compound	symmetry	case	functional	theoretical band gap [eV]	lab value
IrTe5	#12	(010)-oriented surface, 4.1 Å thick film	PBEsol	0.00	-
Al2NiSc	-	thin film exposing the (001) face, approx. thickness 13 Å, Sn instead of the outermost Al	HSE06	0.00	-
ZnCdMgTe3	#44	(100)-oriented surface, 8.9 Å thick film	PBEsol	1.75	-
HgPd	#198	(001)-oriented surface, 5.2 Å thick film	HSEsol+SOC	0.00	-
SrLi2Na2P2	#166	(11-20)-oriented surface, 6.6 Å thick film	r²SCAN+D3(BJ)-ATM	1.05	-
ZnLaAs2	#129	-	r2SCAN	0.00	-
Ru5Nb3Ti2	-	thin film exposing the (100) face, thickness ≈ 13 Å, indexed as {211} in the underlying cubic cell, Co substituted for the outermost Ru	HSE06	0.00	-
NiPt2Ti3Ge3	#156	(11-20)-oriented surface, 6.2 Å thick film	N12-SX	0.00	-
Ga2CuHf2	#127	(100)-oriented surface, 12.7 Å thick film	HSE06	0.00	-
Au4Pt4Zr	#139	-	PBEsol	0.00	-
Bi2Se2Te	#8	-	HSEsol	0.77	Bi2Se2Te (alloy, R-3m): band gap 0.25 eV (ARPES at 10-80 K)
Mo4W3Nb2	#164	(10-10)-oriented surface, 7.7 Å thick film	HSE06	0.00	-
ZnMgS2	#62	(001)-oriented surface, 13.7 Å thick film	PBEsol	2.26	-
AlGa4In3As8	#6	-	HSE06	0.68	-
PdPtMg4Ge2	#187	(11-20)-oriented surface, 6.6 Å thick film	HSE06	0.00	-
Re8CrFeSi6	I-42m	-	PBEsol+DMFT	0.00	-
VTiO4	#26	(010)-oriented surface, 8.7 Å thick film	HSE06	2.39	-
FeCo4Ni4	I4/mmm	(001) surface, 6.9 Å film	HSE06	0.00	-
Ta7Cr6	-	(10-11) film, about 8 Å thick	vdW-DF-cx	0.00	-
ZnWN2	P63/mmc	-	LDA	0.27	-
AlAg8	#139	-	HSE06	0.00	-
Al5Ni2Ta	#139	(100)-oriented surface, 3.9 Å thick film	SG4	0.00	-
Bi3Ca3As2PSeS2	#1	-	CAM-B3LYP	3.73	-
AlZnFe2	#119	(100)-oriented surface, 3.6 Å thick film	r²SCAN+rVV10	0.00	-